* tungsten(VI) oxide [Cmcm]: MACE-MPA-0 (machine-learned potential) mean atomic volume 14.5 Å3/atom; vs experiment: WO3 (P21/c): volume = 13.24 Å³/atom (diffraction)
* La₂NiIn₅Ga₅ [I-4m2], +1.6% biaxial strain in the (001) plane: WC near-Fermi-level density of states (DOS, window half-width ≈ 0.4 eV) 0.377 states/eV per atom